DFT results

## GeO₃Zn ilmenite
r2SCAN+rVV10 results
theoretical largest energy gap near the Fermi level: 3.242 eV
theoretical energy separation between the highest filled and lowest empty states: 3.242 eV

## O₄TaY [P2₁, monoclinic], O-site F (next to 2 Ta), with 6.25% fluorine
RPBE results
theoretical largest energy gap near the Fermi level: 3.241 eV
theoretical energy separation between the highest filled and lowest empty states: 0.028 eV
experiment: undoped O4TaY (phase not stated): optical gap = 5.0 eV (luminescence excitation spectrum)

## ordered Sc₀.₅Al₀.₅N [R3̄m, rhombohedral]
HSE06 results
theoretical largest energy gap near the Fermi level: 1.556 eV
theoretical energy separation between the highest filled and lowest empty states: 1.556 eV

## BiSbTe₃, 2D form
HSE06@PBE results
theoretical largest energy gap near the Fermi level: 1.165 eV
theoretical energy separation between the highest filled and lowest empty states: 1.165 eV

## SnSi3O8 [C2]
HSE06@PBE results
theoretical largest energy gap near the Fermi level: 5.425 eV
theoretical energy separation between the highest filled and lowest empty states: 5.425 eV

## La₅O₉Y [Cm, monoclinic], O-site N (site 1 of 9), 1 out of 18
HSE06 results
theoretical largest energy gap near the Fermi level: 2.462 eV
theoretical energy separation between the highest filled and lowest empty states: 2.248 eV
net spin magnetisation per cell: 1 μ_B
highest spin magnetic moment among all atomic sites: 0.701 μ_B

## GeO₃Pb [R3̄c, rhombohedral]
HSE06 results
theoretical largest energy gap near the Fermi level: 0.916 eV
theoretical energy separation between the highest filled and lowest empty states: 0.916 eV
experiment: GeO3Pb (phase not stated): optical gap = 3.94 eV (powder, nanostructure, flower-like microstructures of nanorods 100-300 nm wide, optical absorption edge)

## molybdenite (MoS₂) [P6₃/mmc, hexagonal]
HSE06@PBE results
theoretical largest energy gap near the Fermi level: 1.407 eV
theoretical energy separation between the highest filled and lowest empty states: 1.407 eV

## ordered Mg₀.₅Zn₀.₅O [P6̄m2, hexagonal], O-site N (next to 3 Mg and 2 Zn), with 12.5% nitrogen
PBEsol results
remark: doubtful: the moment doesn't fit the electron count, so bands are partly filled on this k-mesh
theoretical largest energy gap near the Fermi level: 0.760 eV
theoretical energy separation between the highest filled and lowest empty states: 0.000 eV
experiment: Mg0.5Zn0.5O (alloy): band gap = 4.5 eV (film, metastable solid solution)

## Cl₃LiSn [R3c, rhombohedral], neutral Li-on-Sn antisite, supercell of 30 atoms
HSE06@PBE results
remark: doubtful
theoretical largest energy gap near the Fermi level: 2.678 eV
theoretical energy separation between the highest filled and lowest empty states: 0.898 eV
net spin magnetisation per cell: 0.998 μ_B
highest spin magnetic moment among all atomic sites: 0.233 μ_B

## zinc-blende CdTe, Te-site Sb, 1 out of 16
PBE results
theoretical largest energy gap near the Fermi level: 0.486 eV
theoretical energy separation between the highest filled and lowest empty states: 0.000 eV
experiment: undoped CdTe (F-43m): band gap = 1.56 eV (0 K)

## HfSiO4 [I41/amd], neutral Si-on-Hf antisite, 36-atom cell
HSE06@PBE results
theoretical largest energy gap near the Fermi level: 5.103 eV
theoretical energy separation between the highest filled and lowest empty states: 5.103 eV
experiment: undoped HfSiO4 (amorphous): band gap = 6.0 eV

## Li₃PS₂Se₂ [C2, monoclinic]
HSE06@PBE results
theoretical largest energy gap near the Fermi level: 3.360 eV
theoretical energy separation between the highest filled and lowest empty states: 3.360 eV

## Al₃As₄Ga₃P₂ [P3m1, trigonal]
r2SCAN results
theoretical largest energy gap near the Fermi level: 1.444 eV
theoretical energy separation between the highest filled and lowest empty states: 1.444 eV

## ordered Ge₁.₅Sn₁.₅N₄ [P6̄, hexagonal], Ge-site Al, 1 out of 6
r2SCAN results
theoretical largest energy gap near the Fermi level: 1.280 eV
theoretical energy separation between the highest filled and lowest empty states: 0.000 eV

## ordered Sr₃Al₀.₅Ga₀.₅N₃ [P6̄, hexagonal]
PBE0+D3(BJ) results
theoretical largest energy gap near the Fermi level: 2.090 eV
theoretical energy separation between the highest filled and lowest empty states: 2.090 eV

## GeSc₄Te₇ [P3̄m1, trigonal], Te-site Sb (site 4 of 4), 1 out of 21
LDA results
theoretical largest energy gap near the Fermi level: 0.280 eV
theoretical energy separation between the highest filled and lowest empty states: 0.000 eV

## ordered GeS₀.₅Te₀.₅ [Pm, monoclinic], (001) biaxial strain ε_∥ = +0.8%, ordered-cell indexing
HSE06@PBE results
theoretical largest energy gap near the Fermi level: 0.355 eV
theoretical energy separation between the highest filled and lowest empty states: 0.355 eV

## 2H-I₂Pb, neutral Pb-site vacancy, biaxially strained by -3% in the (0001) plane, cell of 27 atoms
rev-vdW-DF2 results
theoretical largest energy gap near the Fermi level: 2.281 eV
theoretical energy separation between the highest filled and lowest empty states: 0.000 eV
experiment: undoped I2Pb (P-3m1): band gap = 2.3 eV

## rock-salt ClCs, Cl-site Se, 1 out of 16
HSE06 results
theoretical largest energy gap near the Fermi level: 3.084 eV
theoretical energy separation between the highest filled and lowest empty states: 1.529 eV
net spin magnetisation per cell: 1 μ_B
highest spin magnetic moment among all atomic sites: 0.513 μ_B
experiment: undoped ClCs (Pm-3m): band gap = 8.3 eV

## NaGaO2 [R-3m]
AM05 results
theoretical largest energy gap near the Fermi level: 3.258 eV
theoretical energy separation between the highest filled and lowest empty states: 3.258 eV

## Mg3S2Se [P3m1], Bi substituting for S (site 2 of 2), 1 in 8
PBE+D3(BJ) results
remark: doubtful: the moment doesn't fit the electron count, so bands are partly filled on this k-mesh
theoretical largest energy gap near the Fermi level: 1.109 eV
theoretical energy separation between the highest filled and lowest empty states: 0.000 eV

## Sn2GeSiO8 [I-4]
HSE06@PBE results
theoretical largest energy gap near the Fermi level: 3.398 eV
theoretical energy separation between the highest filled and lowest empty states: 3.398 eV

## ordered In₀.₂₅Ga₀.₂₅Al₀.₅N [Cm, monoclinic]
PBE results
theoretical largest energy gap near the Fermi level: 1.750 eV
theoretical energy separation between the highest filled and lowest empty states: 1.750 eV